AgHgScI₆ (P312, no. 149)
functional: HSE06
calculated minimum direct band gap: 1.82 eV

ordered Ga₀.₈Al₀.₂N (Imm2, no. 44)
functional: HSE06
calculated minimum direct band gap: 3.40 eV
mass per unit volume: 5.59 g/cm^3
decomposition energy ΔE_d (compound minus competing phases): 14 meV/atom
experimental value: Ga0.8Al0.2N (alloy, P63mc): band gap 3.81 eV (film, photoluminescence peak)

LiLuO₂ (I4₁/amd, no. 141)
functional: HSE06
calculated minimum direct band gap: 5.89 eV

NaYS2 (R-3m)
functional: HSE06
calculated minimum direct band gap: 4.18 eV

PO2 (Pnma)
functional: HSE06
calculated minimum direct band gap: 6.85 eV
mass per unit volume: 2.67 g/cm^3
decomposition energy ΔE_d (compound minus competing phases): 3 meV/atom
experimental value: PO2 (phase not stated): density 2.54 g/cm³ (294 K, orthorhombic)

AgPt2Se3 (P-3m1)
functional: HSE06
calculated minimum direct band gap: 0.67 eV

ordered MnSe₀.₇₅S₀.₂₅ (P4̄3m, no. 215)
functional: HSE06
calculated minimum direct band gap: 3.17 eV

AgBiSCl₂ (Cmcm, no. 63)
functional: HSE06
calculated minimum direct band gap: 2.05 eV
mass per unit volume: 5.62 g/cm^3
decomposition energy ΔE_d (compound minus competing phases): -18 meV/atom

ordered Ga₀.₅Al₀.₅Te (I4cm, no. 108)
functional: HSE06
calculated minimum direct band gap: 0.65 eV

Sn₃O₄ (Aea2, no. 41)
functional: HSE06
calculated minimum direct band gap: 2.32 eV

CsLiZrS₃ (Cmcm, no. 63)
functional: HSE06
calculated minimum direct band gap: 2.48 eV

Cs₂PbCl₆ (Fm3̄m, no. 225)
functional: HSE06
calculated minimum direct band gap: 2.44 eV

Na2MgSnTe4 (I-42m)
functional: HSE06
calculated minimum direct band gap: 1.57 eV

Ra2LaI2Br5 (P21/m)
functional: HSE06
calculated minimum direct band gap: 3.93 eV

RbPt₂S₃ (R3̄m, no. 166)
functional: HSE06
calculated minimum direct band gap: 2.17 eV

KLiTe (P4/nmm, no. 129)
functional: HSE06
calculated minimum direct band gap: 3.37 eV